{"compound": "C5H10N2S2", "space_group": "#15", "method": "rVV10", "atomic volume [Å3/atom]": 8.9, "measured": "volume = 9.10 Å³/atom (120 K, diffraction)"}
{"compound": "AuVSe2", "space_group": "R-3m", "system": "at 15 GPa", "method": "PET-MAD-S 1.6 (machine-learned potential)", "atomic volume [Å3/atom]": 17.0}
{"compound": "Si5Ge4Sn", "space_group": "Imm2", "system": "-2.4% uniaxial strain along [001]", "method": "PET-OMat-S (machine-learned potential)", "atomic volume [Å3/atom]": 22.8}
{"compound": "MgTiCl6", "space_group": "#148", "method": "r2SCAN meta-GGA", "atomic volume [Å3/atom]": 22.7}